## Ga4P2AsSb [P-42m]
PBEsol results
bulk modulus: 71 GPa

## BiSbSeTe2 [P21/m]
PBE+D3(BJ) results
bulk modulus: 36 GPa

## TaSTe [F-43m]
PET-OMat-S (machine-learned potential) results
remark: doubtful: the cell is unstable against strain in DFT
bulk modulus: 57 GPa

## InCuTe2 [R-3m]
PET-MAD-S 1.6 (machine-learned potential) results
bulk modulus: 57 GPa
measured: InCuTe2 (I-42d): bulk modulus 45 GPa (at room temperature)